First-principles data

Ca3AuAl3Ge2 in P-62m by PBEsol -> bulk modulus B_0 69 GPa
NiPt in R-3m, +2.25% biaxial strain in the (10-10) plane by PBEsol -> lowest ω_opt(Γ) (< 0 if imaginary) 123.0 cm⁻¹
Zn2C3 in C2/m by PBEsol -> lowest ω_opt(Γ) (< 0 if imaginary) 87.55 cm⁻¹
Cs2GeCl5Br in I4mm, +1.6% uniaxial strain along [110] by r2SCAN+D3(BJ) -> calculated lowest direct bandgap 2.329 eV
gallium orthoniobate (GaNbO4) in I-4 by MACE-MPA-0+D3(BJ) (machine-learned potential) -> c44 1.19 GPa, VRH Poisson's ratio 0.291, speed of sound (longitudinal, polycrystalline) 2.568 km s⁻¹, speed of sound (shear waves, polycrystal) 1.394 km s⁻¹, Θ_D (elastic) 163.9 K
Mg3BN3 in P63/m by PBEsol -> lowest ω_opt(Γ) (< 0 if imaginary) 231.7 cm⁻¹, relative permittivity ε_r (electronic contribution, averaged over directions) 5.372, orientation-averaged phonon thermal conductivity at 300 K 13.45 W/m·K, lattice contribution to the thermal conductivity normal to the c axis at 300 K 13.44 W/m·K, directionally averaged lattice thermal conductivity at 300 K without isotope scattering 13.86 W/m·K, mean long-wavelength refractive index 2.318
Ca2NbN3 in C2/c by HSEsol -> conduction-band effective mass 0.50 m_0
EuIrCuZn in R3m by MACE-MPA-0 (machine-learned potential) -> c44 19.54 GPa, VRH Poisson's ratio 0.305, speed of sound (longitudinal, polycrystalline) 3.399 km s⁻¹, speed of sound (shear waves, polycrystal) 1.799 km s⁻¹, Θ_D (elastic) 218.8 K
InB4P4Sb in I-4 by r2SCAN -> formation energy per atom -0.13 eV/atom
ordered CaHg0.5Zn0.5S2 in R3m by PET-MAD-S 1.6+D3(BJ) (machine-learned potential) -> bulk modulus B_0 50 GPa
Zr8AgAuIn2 in C2/m, +3% biaxial strain in the (001) plane by PBEsol -> lowest ω_opt(Γ) (< 0 if imaginary) 65.90 cm⁻¹
ordered ZrTe0.75Se0.25 in I4mm by r2SCAN+D3(BJ) -> volume per atom 24.1 Å^3/atom
ordered In0.25Ga0.25Al0.5Sb in Amm2 by LDA (remark: doubtful: it includes the strain energy of another functional's geometry) -> formation energy per atom -0.12 eV/atom
PdCuZn2 in P4/mmm by r2SCAN (remark: without LO-TO splitting) -> highest optical phonon frequency at Γ 220 cm⁻¹
In3Al3P2As4 in P3m1 by PBEsol -> harmonic mean of the directional hole effective masses 0.144 m_0, Hill-averaged shear modulus G_H 33.37 GPa, aggregate Young's modulus Y (VRH) 85.83 GPa, c11 116.9 GPa, c12 43.83 GPa
tantalum(III) nitride (TaN) in Cmcm by rev-vdW-DF2 -> volume per atom 10.8 Å^3/atom; vs measured: TaN (P6/mmm): volume = 11.31 Å³/atom (diffraction)